First-principles data

When LiGaW₂O₈ (P2/c) is calculated with HSE06+D3, the theoretical band-gap energy is 4.82 eV.

When rock-salt PbTe (Fm-3m) is calculated with HSE06+D3 (remark: without spin-orbit coupling), the theoretical band-gap energy is 1.02 eV. As measured, it has a band gap of 0.3 eV (rock-salt).

We ran r2SCAN+rVV10 on Sc₂AlSi₂ (P4/mbm) and found that its theoretical band-gap energy is 0.00 eV.

We ran DFT-HSE06 on NdB₃O₆ (C2/c) (remark: 4f levels left out) and found that its theoretical band-gap energy is 7.38 eV.

When Tb₂SnSe₄ (P2/m) is calculated with DFT-HSE06 (remark: 4f levels left out), the theoretical band-gap energy is 1.57 eV.

We ran GW (G0W0@HSE06) on SnGe2O6 (P42/mnm) (start: HSE06) and found that its theoretical band-gap energy is 4.40 eV.

When CdAl₁₂O₁₉ (P6₃/mmc) is calculated with DFT-HSE06, the theoretical band-gap energy is 3.80 eV.

When GaZr₄N₃ (P6₃/mmc) is calculated with DFT-r2SCAN, the theoretical band-gap energy is 0.00 eV.

When Th2S3-type Ti₂O₃ is calculated with evGW0, the theoretical band-gap energy is 0.63 eV. Experimentally, Ti2O3 (α, R-3c) has a band gap of 0.1 eV (approximate value).

When AgCu2TaS4 (P-42m) is calculated with r2SCANh, the theoretical band-gap energy is 2.69 eV.

We ran DFT-r2SCAN on tetragonal LaVO₄ (I4₁/amd) and found that its theoretical band-gap energy is 3.45 eV. Experimentally, LaVO4 (monoclinic monazite, P21/c) has a band gap of 3.5 eV (powder).

When AlGeO3 (P-31m) is calculated with DD-RSH-CAM with spin-orbit coupling, the theoretical band-gap energy is 6.86 eV.

We ran DFT-r2SCAN on Mg₃HfIr₄ (P4/mmm) and found that its theoretical band-gap energy is 0.00 eV.

When RbH₂I₃O₉ (P1) is calculated with HSE06+D3, the theoretical band-gap energy is 4.89 eV.

When Ba₂CuScO₄ (P4/mmm) is calculated with r2SCAN+U, the theoretical band-gap energy is 2.67 eV.

When Ga₇Ge₂ (P3̄1m) is calculated with DFT-r2SCAN, the theoretical band-gap energy is 0.00 eV.

When ordered BaHf₀.₇₅Ti₀.₂₅O₃ (P4/mmm) is calculated with DFT-HSE06, the theoretical band-gap energy is 3.38 eV.

We ran DFT-HSE06 on chalcopyrite AgInS2 (I-42d) and found that its theoretical band-gap energy is 1.48 eV. As measured, AgInS2 (I-42d) has a band gap of 1.9 eV (chalcopyrite, direct, at unspecified low temperature, electroreflectance).

We ran DFT-r2SCAN on AgHg₂InTe₄ (I4̄2m) and found that its theoretical band-gap energy is 0.00 eV.

We ran DD-r2SCANH with spin-orbit coupling on Li₂SrSiO₄ (I4̄2m) and found that its theoretical band-gap energy is 8.96 eV.

We ran DFT-HSE06 on LiSi₂N₃ (Cmc2₁) and found that its theoretical band-gap energy is 6.50 eV. Experiment gives LiSi2N3 (Cmc21) an optical gap of 6.4 eV (the energy of exciton creation, at an unstated temperature, by diffuse reflectance).

We ran DD-r2SCANH with spin-orbit coupling on Rb₃Nb(O₂)₄ (I4̄2m) and found that its theoretical band-gap energy is 7.02 eV.

We ran DFT-r2SCAN on Y₄Ni₃Ge (Pm) and found that its theoretical band-gap energy is 0.00 eV.

We ran r2SCANh on SmSbO₄ (P1̄) (remark: 4f levels left out) and found that its theoretical band-gap energy is 4.20 eV.